Y5Pb3 [P63/mcm]; DFT (PBE); net magnetization: 0.00 μB/atom
K [Im-3m]; HSEsol; a: 5.272 Å [observed: a = 5.344 Å (bcc, 298 K)]
Co3Al2Si3O12 [Ia-3d]; RPBE (remark: in its own antiferromagnetic order); net magnetization: 0.00 μB/atom
chalcopyrite MgSiP2, on the r2SCAN structure; r²SCAN0; computed energy band gap: 2.82 eV [observed: band gap = 2.03 eV (chalcopyrite, 298 K, pseudodirect, E perpendicular to c, photoconductivity)]
BaAl4Se7 [Pc]; DFT (PBEsol); heat of formation: -1.07 eV atom⁻¹
C14 NbMn2; DFT (r2SCAN); heat of formation: -0.06 eV atom⁻¹ [observed: formation enthalpy = -45.04 kJ/mol (C14 Laves, MgZn2-type, 298 K, drop isoperibolic calorimetry in Ni bath)]
NaLuS2 [R-3m]; HSE06+D3; computed minimum direct band gap: 4.24 eV
BaMgF4 [Cmc21]; revPBE+D3; C33: 91.1 GPa; C44: 18.1 GPa; C66: 28.6 GPa
cubic Laves phase ZrCr2; revPBE+D3; incompressibility: 194 GPa [observed: bulk modulus = 162 GPa (C15)]
BaLa2ZnO5 [I4/mcm]; r²SCAN0; computed minimum direct band gap: 6.03 eV
dolomite (CaMg(CO3)2); DFT (PBE); static ε_r: 8.1 [observed: static permittivity = 6.8 (dolomite)]
TiN; vdW-DF2; volume per atom: 10.1 Å^3/atom [observed: volume = 9.49 Å³/atom (diffraction)]
Sr2Si5N8 [Pmn21], on the r2SCAN structure; G0W0 and the Bethe-Salpeter equation, for the lowest exciton, which may be dark or indirect; computed opt. band gap: 4.61 eV [observed: optical gap = 4.4 eV (approximate, reflection spectrum)]
EuPd2Si2 [I4/mmm]; LAK; a: 4.299 Å; length of lattice vector c: 9.975 Å [observed: a = 4.24, c = 9.863 Å (300 K, powder X-ray diffraction)]
Zr2Ga [I4/mcm]; DFT (r2SCAN); atomization energy per atom: 5.27 eV atom⁻¹
BaAg2SnS4 [I222], on the r2SCAN structure; r²SCANh; computed minimum direct band gap: 1.90 eV
tetragonal BaMoO4; r²SCAN+D3; a: 5.595 Å; length of lattice vector c: 12.689 Å [observed: a = 5.56 Å (powder XRD)]
chalcopyrite CdGeAs2; r²SCAN+rVV10; volume per atom: 24.9 Å^3/atom
ZrS3 [P21/m]; PBE0; computed minimum direct band gap: 2.70 eV [observed: smallest direct gap = 2.57 eV (ZrSe3 type, single crystal, E perpendicular to b, optical absorption)]
Cs2NaBiCl6 [Fm-3m], on the r2SCAN+rVV10 structure; LC-ωPBE; computed minimum direct band gap: 9.75 eV
Nb5Si3 [I4/mcm]; PET-OMATPES (a learned potential that was trained on r²SCAN), at its own relaxed structure and not DFT's; volume per atom: 16.2 Å^3/atom [observed: volume = 16.03 Å³/atom (diffraction)]
Ba3Ta2Se9 [P21/c]; r²SCAN0; computed minimum direct band gap: 2.80 eV [observed: band gap = 1.6 eV (monoclinic Ba3TM2Se9 type, powder, 298 K, UV-vis diffuse reflectance)]
A15 Zr3Au; BEEF-vdW; a: 5.540 Å [observed: a = 5.482 Å (A15)]
spinel Fe2GeO4; PBE0; computed minimum direct band gap: 2.91 eV [observed: optical gap = 2.3 eV (spinel, single crystal, approximate, optical absorption edge)]